Calculated properties

Task: estimate the DFT-r2SCAN result for Na2HgSnSe4 (Pmn21).
Answer: formation energy from the elements -0.7 eV atom⁻¹

Q: What does DFT-r2SCAN give for the barium oxide BaO2 (P6_3/mmc, #194)?
A: The formation energy from the elements is -1.8 eV atom⁻¹.
As measured, BaO2 (I4/mmm) has a formation enthalpy of -634.2 kJ/mol (298 K, Kubaschewski thermochemical tables).

Task: estimate the DFT-r2SCAN result for MgB2O4 (P2_1/c, #14).
Answer: formation energy from the elements -2.7 eV atom⁻¹

Task: estimate the r2SCAN+U+rVV10 result for the thallium nickel manganese bromide Tl2NiMnBr6 (P4/mbm, #127).
Answer: formation energy from the elements -0.9 eV atom⁻¹

Task: estimate the DFT-PBE result for the Ta-V-Ru compound TaVRu2 (Fm-3m, #225).
Answer: formation energy from the elements -0.2 eV atom⁻¹

Task: estimate the DFT-r2SCAN result for the magnesium rhodium boride MgRh2B2 (Fddd, #70).
Answer: formation energy from the elements -0.4 eV atom⁻¹

Task: estimate the r2SCAN+U result for Li8Mn2Pt3RuO16 (P1, #1).
Answer: formation energy from the elements -1.6 eV atom⁻¹

Q: What does PBE0 give for the cesium hafnium fluoride CsHfF5 (P4/mmm, #123)?
A: The formation energy from the elements is -3.7 eV atom⁻¹.

Task: estimate the r2SCAN+U result for Sr2Fe4Cr2O11 (P1).
Answer: formation energy from the elements -2.2 eV atom⁻¹

Task: estimate the DFT-r2SCAN result for pyrite-type MgTe2 (Pa-3, #205).
Answer: formation energy from the elements -0.7 eV atom⁻¹

Q: What does DFT-r2SCAN give for MnPdO4 (I41md)?
A: The formation energy from the elements is -1.2 eV atom⁻¹.

Task: estimate the r2SCAN+U+rVV10 result for Sr2CrMoO6 (I4/m).
Answer: formation energy from the elements -2.8 eV atom⁻¹

Q: What does DFT-r2SCAN give for the Mn-Ni-Pt-Ga compound Mn4Ni4PtGa (R-3m, #166)?
A: The formation energy from the elements is -0.4 eV atom⁻¹.

Q: What does DFT-r2SCAN give for the lithium manganese arsenide LiMn2As2 (Immm, #71)?
A: The formation energy from the elements is -0.5 eV atom⁻¹.

Task: estimate the r2SCAN+rVV10 result for ScHS (P-6m2).
Answer: formation energy from the elements -1.6 eV atom⁻¹

Q: What does r2SCAN+rVV10 give for the potassium copper iodide KCu2I3 (Cmc2_1, #36)?
A: The formation energy from the elements is -0.6 eV atom⁻¹.

Q: What does DFT-r2SCAN give for the titanium tantalum nitride Ti2Ta3N6 (C2/m, #12)?
A: The formation energy from the elements is -1.5 eV atom⁻¹.

Task: estimate the r2SCAN+rVV10 result for the thallium copper zirconium sulfide Tl2Cu2ZrS4 (P4_2/mcm, #132).
Answer: formation energy from the elements -0.8 eV atom⁻¹

Task: estimate the DFT-PBE result for EuGd3C2Cl3 (P2_1/m, #11).
Answer: formation energy from the elements -1.3 eV atom⁻¹

Task: estimate the DFT-r2SCAN result for the potassium sodium iron oxide K2NaFeO2 (Ibam, #72).
Answer: formation energy from the elements -1.1 eV atom⁻¹

Task: estimate the r2SCAN+U result for the cobalt manganese oxide Co2Mn3O8 (R3m, #160).
Answer: formation energy from the elements -1.7 eV atom⁻¹

Q: What does DFT-r2SCAN give for the Li-Mg-In compound LiMg2In (Fm-3m, #225)?
A: The formation energy from the elements is -0.2 eV atom⁻¹.

Task: estimate the DFT-PBE result for the Gd-Fe-Ni compound GdFe2Ni3 (P6/mmm, #191).
Answer: formation energy from the elements -0.2 eV atom⁻¹

Task: estimate the r2SCAN+rVV10 result for the manganese rhodium antimonide Mn4Rh5Sb (C2/m, #12).
Answer: formation energy from the elements -0.5 eV atom⁻¹

Task: estimate the DFT-r2SCAN result for CrMn (P4/mmm).
Answer: formation energy from the elements 0.0 eV atom⁻¹

Task: estimate the DFT-r2SCAN result for the tantalum nickel germanide Ta5Ni2Ge3 (P2_1/m, #11).
Answer: formation energy from the elements -0.4 eV atom⁻¹

Task: estimate the DFT-r2SCAN result for the promethium bismuth oxide Pm4Bi2O9 (C2/m, #12).
Answer: formation energy from the elements -2.9 eV atom⁻¹

Task: estimate the DFT-r2SCAN result for KPbO2F (P4/mbm, #127).
Answer: formation energy from the elements -1.6 eV atom⁻¹

Q: What does DFT-PBEsol give for the Lu-Bi compound Lu4Bi3 (I-43d, #220)?
A: The formation energy from the elements is -0.6 eV atom⁻¹.

Task: estimate the DFT-r2SCAN result for the actinium copper phosphide AcCuP (P6_3/mmc, #194).
Answer: formation energy from the elements -1.0 eV atom⁻¹

Q: What does DFT-PBE give for NaAu3Al2 (P6/mmm)?
A: The formation energy from the elements is -0.4 eV atom⁻¹.

Task: estimate the DFT-r2SCAN result for the cesium palladium sulfide Cs3Pd3S4 (Cmmm, #65).
Answer: formation energy from the elements -0.8 eV atom⁻¹